Computed values

Crystal & Space group & Case & observed & Functional & Remark & Cell volume per atom [Å³ per atom] \\
\hline
Au5Mn & C2/m, monoclinic & - & - & r2SCAN & - & 17 \\
Na4In4As3P & P1 & - & - & MACE-MPA-0 (machine-learned potential) & - & 27 \\
BiAs7S12 & Pm, monoclinic & -1.6% biaxial strain in the (010) plane & - & PET-OMAD-S+D3(BJ) (machine-learned potential) & doubtful: it relaxed to a cell whose proportions differ from the given one's by over 8% & 19 \\
NbAs6O12 & R-3 & - & - & r2SCAN & - & 15 \\
AgCsF6 & R-3, rhombohedral & - & - & r²SCAN+rVV10+SOC & - & 17 \\
W3Mo5Al & Imm2, orthorhombic & - & - & PET-OMat-S (machine-learned potential) & - & 16 \\
TaPt & Pm-3m & - & - & PBEsol & - & 17 \\
Al2Cu3AgIr2 & R3m, rhombohedral & +1% biaxial strain in the (0001) plane & - & PET-MAD-S 1.6 (machine-learned potential) & - & 13 \\
In4K4Po3Te & Cm, monoclinic & - & - & PET-MAD-S 1.6 (machine-learned potential) & - & 38 \\
Ir7Nb5 & Pmm2, orthorhombic & +2.4% biaxial strain in the (001) plane & - & r2SCAN & - & 16 \\
karelianite (vanadium trioxide) & - & +3% uniaxial strain along [11-20] & unstrained V2O3 (R-3c): volume 9.91 Å³/atom (diffraction) & SevenNet-0 (machine-learned potential) & - & 11 \\
Al7PAs2Sb4 & R3m, rhombohedral & at 2 GPa & - & PET-MAD-S 1.6 (machine-learned potential) & - & 25 \\
C5H5BrClN & Pca21, orthorhombic & at 0.5 GPa & C5H5BrClN (Pca21) at ambient pressure: volume 12.89 Å³/atom (297 K, diffraction) & PET-OMat-S+D3(BJ) (machine-learned potential) & - & 12 \\
RhAgCs2Cl6 & Fm-3m, cubic & - & - & OFR2 & - & 25 \\
KHSeO3 (potassium biselenite) & P-1, triclinic & - & - & PBEsol & - & 14 \\
Ag2LuO4 & I41/a, tetragonal & - & - & PBEsol & - & 12 \\